DFT results

r²SCAN gives Ca4Ta2O9 (space group P-3c1) a lattice thermal conductivity along a at 300 K by the Boltzmann equation in r2SCAN of 4.74 W/(m K), a lattice thermal conductivity along b at 300 K by the Boltzmann equation in r2SCAN of 4.74 W/(m K), a lattice thermal conductivity along c at 300 K by the Boltzmann equation in r2SCAN of 5.08 W/(m K), a free path beyond which half of the heat is carried at 300 K by the Boltzmann equation in r2SCAN of 44.0 nm, a mean lattice thermal conductivity with one isotope of each element at 300 K by the Boltzmann equation in r2SCAN of 4.90 W/(m K) and a share of the heat-carrying phonons' scattering that is by four-phonon collisions at 300 K by the Boltzmann equation in r2SCAN of 3.8 %. r²SCAN+rVV10 gives Cu2Ga2Te3Se (space group C2) a lattice thermal conductivity along a at 300 K by the Boltzmann equation in r2SCAN of 10.30 W/(m K), a lattice thermal conductivity along b at 300 K by the Boltzmann equation in r2SCAN of 9.77 W/(m K), a lattice thermal conductivity along c at 300 K by the Boltzmann equation in r2SCAN of 9.82 W/(m K), a free path beyond which half of the heat is carried at 300 K by the Boltzmann equation in r2SCAN of 154.5 nm, a mean lattice thermal conductivity with one isotope of each element at 300 K by the Boltzmann equation in r2SCAN of 10.17 W/(m K) and a share of the heat-carrying phonons' scattering that is by four-phonon collisions at 300 K by the Boltzmann equation in r2SCAN of 13.7 %. r²SCAN predicts that spinel CdRh2O4 has a lattice thermal conductivity along a at 300 K by the Boltzmann equation in r2SCAN of 25.03 W/(m K), a lattice thermal conductivity along b at 300 K by the Boltzmann equation in r2SCAN of 25.03 W/(m K), a lattice thermal conductivity along c at 300 K by the Boltzmann equation in r2SCAN of 25.03 W/(m K), a free path beyond which half of the heat is carried at 300 K by the Boltzmann equation in r2SCAN of 117.0 nm, a mean lattice thermal conductivity with one isotope of each element at 300 K by the Boltzmann equation in r2SCAN of 25.46 W/(m K) and a share of the heat-carrying phonons' scattering that is by four-phonon collisions at 300 K by the Boltzmann equation in r2SCAN of 4.3 %. r²SCAN+rVV10 gives Ga2SbS4 (space group P4/nnc) a lattice thermal conductivity along a at 300 K by the Boltzmann equation in r2SCAN of 2.76 W/(m K), a lattice thermal conductivity along b at 300 K by the Boltzmann equation in r2SCAN of 2.76 W/(m K), a lattice thermal conductivity along c at 300 K by the Boltzmann equation in r2SCAN of 4.88 W/(m K), a free path beyond which half of the heat is carried at 300 K by the Boltzmann equation in r2SCAN of 59.2 nm, a mean lattice thermal conductivity with one isotope of each element at 300 K by the Boltzmann equation in r2SCAN of 3.51 W/(m K) and a share of the heat-carrying phonons' scattering that is by four-phonon collisions at 300 K by the Boltzmann equation in r2SCAN of 6.0 %. r²SCAN gives CsInO2 (space group P63/mmc) a lattice thermal conductivity along a at 300 K by the Boltzmann equation in r2SCAN of 7.27 W/(m K), a lattice thermal conductivity along b at 300 K by the Boltzmann equation in r2SCAN of 7.27 W/(m K), a lattice thermal conductivity along c at 300 K by the Boltzmann equation in r2SCAN of 5.10 W/(m K), a free path beyond which half of the heat is carried at 300 K by the Boltzmann equation in r2SCAN of 20.9 nm, a mean lattice thermal conductivity with one isotope of each element at 300 K by the Boltzmann equation in r2SCAN of 6.56 W/(m K) and a share of the heat-carrying phonons' scattering that is by four-phonon collisions at 300 K by the Boltzmann equation in r2SCAN of 8.0 %. r²SCAN predicts that perovskite neodymium scandium oxide has a lattice thermal conductivity along a at 300 K by the Boltzmann equation in r2SCAN of 4.96 W/(m K), a lattice thermal conductivity along b at 300 K by the Boltzmann equation in r2SCAN of 5.09 W/(m K), a lattice thermal conductivity along c at 300 K by the Boltzmann equation in r2SCAN of 5.58 W/(m K), a free path beyond which half of the heat is carried at 300 K by the Boltzmann equation in r2SCAN of 77.0 nm, a mean lattice thermal conductivity with one isotope of each element at 300 K by the Boltzmann equation in r2SCAN of 5.25 W/(m K) and a share of the heat-carrying phonons' scattering that is by four-phonon collisions at 300 K by the Boltzmann equation in r2SCAN of 9.6 %. r²SCAN+rVV10 predicts that trimagnesium diphosphide (space group P42/nmc) has a lattice thermal conductivity along a at 300 K by the Boltzmann equation in r2SCAN of 5.08 W/(m K), a lattice thermal conductivity along b at 300 K by the Boltzmann equation in r2SCAN of 5.08 W/(m K), a lattice thermal conductivity along c at 300 K by the Boltzmann equation in r2SCAN of 4.81 W/(m K), a free path beyond which half of the heat is carried at 300 K by the Boltzmann equation in r2SCAN of 64.2 nm, a mean lattice thermal conductivity with one isotope of each element at 300 K by the Boltzmann equation in r2SCAN of 5.04 W/(m K) and a share of the heat-carrying phonons' scattering that is by four-phonon collisions at 300 K by the Boltzmann equation in r2SCAN of 4.8 %. r²SCAN gives TmZnAsO (space group P4/nmm) a lattice thermal conductivity along a at 300 K by the Boltzmann equation in r2SCAN of 6.97 W/(m K), a lattice thermal conductivity along b at 300 K by the Boltzmann equation in r2SCAN of 6.97 W/(m K), a lattice thermal conductivity along c at 300 K by the Boltzmann equation in r2SCAN of 2.57 W/(m K), a free path beyond which half of the heat is carried at 300 K by the Boltzmann equation in r2SCAN of 16.3 nm, a mean lattice thermal conductivity with one isotope of each element at 300 K by the Boltzmann equation in r2SCAN of 5.53 W/(m K) and a share of the heat-carrying phonons' scattering that is by four-phonon collisions at 300 K by the Boltzmann equation in r2SCAN of 9.0 %. r²SCAN predicts that MgHgO2 (space group R-3m) has a lattice thermal conductivity along a at 300 K by the Boltzmann equation in r2SCAN of 18.18 W/(m K), a lattice thermal conductivity along b at 300 K by the Boltzmann equation in r2SCAN of 18.18 W/(m K), a lattice thermal conductivity along c at 300 K by the Boltzmann equation in r2SCAN of 29.11 W/(m K), a free path beyond which half of the heat is carried at 300 K by the Boltzmann equation in r2SCAN of 41.2 nm, a mean lattice thermal conductivity with one isotope of each element at 300 K by the Boltzmann equation in r2SCAN of 22.29 W/(m K) and a share of the heat-carrying phonons' scattering that is by four-phonon collisions at 300 K by the Boltzmann equation in r2SCAN of 8.0 %. r²SCAN predicts that Ac6IrO12 (space group R-3) (remark: without scattering by spins) has a lattice thermal conductivity along a at 300 K by the Boltzmann equation in r2SCAN of 3.21 W/(m K), a lattice thermal conductivity along b at 300 K by the Boltzmann equation in r2SCAN of 3.21 W/(m K), a lattice thermal conductivity along c at 300 K by the Boltzmann equation in r2SCAN of 3.75 W/(m K), a mean lattice thermal conductivity with one isotope of each element at 300 K by the Boltzmann equation in r2SCAN of 3.39 W/(m K) and a lattice thermal conductivity in its best direction at 300 K by the Boltzmann equation in r2SCAN of 3.75 W/(m K). r²SCAN gives cubic barium metastannate a lattice thermal conductivity along a at 300 K by the Boltzmann equation in r2SCAN of 8.45 W/(m K), a lattice thermal conductivity along b at 300 K by the Boltzmann equation in r2SCAN of 8.45 W/(m K), a lattice thermal conductivity along c at 300 K by the Boltzmann equation in r2SCAN of 8.45 W/(m K), a free path beyond which half of the heat is carried at 300 K by the Boltzmann equation in r2SCAN of 15.8 nm, a mean lattice thermal conductivity with one isotope of each element at 300 K by the Boltzmann equation in r2SCAN of 8.55 W/(m K) and a share of the heat-carrying phonons' scattering that is by four-phonon collisions at 300 K by the Boltzmann equation in r2SCAN of 11.7 %. Experiment gives it a thermal conductivity of 9.7 W/(m K) (polycrystal, 95% dense, 295 K, from thermal diffusivity and heat capacity) and a thermal conductivity of 9.7 W/(m K) (ceramic, 298 K, 95% dense, laser flash). r²SCAN+rVV10 predicts that Cs2SnSe3 (space group C2/m) has a lattice thermal conductivity along a at 300 K by the Boltzmann equation in r2SCAN of 0.26 W/(m K), a lattice thermal conductivity along b at 300 K by the Boltzmann equation in r2SCAN of 0.47 W/(m K), a lattice thermal conductivity along c at 300 K by the Boltzmann equation in r2SCAN of 0.26 W/(m K), a free path beyond which half of the heat is carried at 300 K by the Boltzmann equation in r2SCAN of 3.2 nm, a mean lattice thermal conductivity with one isotope of each element at 300 K by the Boltzmann equation in r2SCAN of 0.36 W/(m K) and a share of the heat-carrying phonons' scattering that is by four-phonon collisions at 300 K by the Boltzmann equation in r2SCAN of 31.5 %. r²SCAN predicts that Nd3GaTe2 (space group Immm) (remark: without scattering by electrons; metallic, and in good metals electrons carry most of the heat; the lattice part leaves out scattering by electrons, so may be too high) has a lattice thermal conductivity along a at 300 K by the Boltzmann equation in r2SCAN of 11.98 W/(m K), a lattice thermal conductivity along b at 300 K by the Boltzmann equation in r2SCAN of 13.76 W/(m K), a lattice thermal conductivity along c at 300 K by the Boltzmann equation in r2SCAN of 10.75 W/(m K), a mean lattice thermal conductivity with one isotope of each element at 300 K by the Boltzmann equation in r2SCAN of 12.79 W/(m K) and a lattice thermal conductivity in its best direction at 300 K by the Boltzmann equation in r2SCAN of 13.76 W/(m K). r²SCAN+rVV10 gives ZnIn2GeP4 (space group I-42m) a lattice thermal conductivity along a at 300 K by the Boltzmann equation in r2SCAN of 29.44 W/(m K), a lattice thermal conductivity along b at 300 K by the Boltzmann equation in r2SCAN of 29.44 W/(m K), a lattice thermal conductivity along c at 300 K by the Boltzmann equation in r2SCAN of 28.17 W/(m K), a free path beyond which half of the heat is carried at 300 K by the Boltzmann equation in r2SCAN of 341.4 nm, a mean lattice thermal conductivity with one isotope of each element at 300 K by the Boltzmann equation in r2SCAN of 29.98 W/(m K) and a share of the heat-carrying phonons' scattering that is by four-phonon collisions at 300 K by the Boltzmann equation in r2SCAN of 14.8 %. r²SCAN predicts that SrCa2O3 (space group P-3m1) has a lattice thermal conductivity along a at 300 K by the Boltzmann equation in r2SCAN of 9.52 W/(m K), a lattice thermal conductivity along b at 300 K by the Boltzmann equation in r2SCAN of 9.52 W/(m K), a lattice thermal conductivity along c at 300 K by the Boltzmann equation in r2SCAN of 8.28 W/(m K), a free path beyond which half of the heat is carried at 300 K by the Boltzmann equation in r2SCAN of 31.7 nm, a mean lattice thermal conductivity with one isotope of each element at 300 K by the Boltzmann equation in r2SCAN of 9.19 W/(m K) and a share of the heat-carrying phonons' scattering that is by four-phonon collisions at 300 K by the Boltzmann equation in r2SCAN of 6.4 %. r²SCAN gives scheelite-type strontium tungsten oxide a lattice thermal conductivity along a at 300 K by the Boltzmann equation in r2SCAN of 3.16 W/(m K), a lattice thermal conductivity along b at 300 K by the Boltzmann equation in r2SCAN of 3.16 W/(m K), a lattice thermal conductivity along c at 300 K by the Boltzmann equation in r2SCAN of 3.01 W/(m K), a free path beyond which half of the heat is carried at 300 K by the Boltzmann equation in r2SCAN of 19.2 nm, a mean lattice thermal conductivity with one isotope of each element at 300 K by the Boltzmann equation in r2SCAN of 3.13 W/(m K) and a share of the heat-carrying phonons' scattering that is by four-phonon collisions at 300 K by the Boltzmann equation in r2SCAN of 6.1 %. Experimentally, it has a thermal conductivity of 3.133 W/(m K) (in the basal plane, 303.15 K, laser flash diffusivity with DSC specific heat) and a thermal conductivity of 2.948 W/(m K) (scheelite, along c).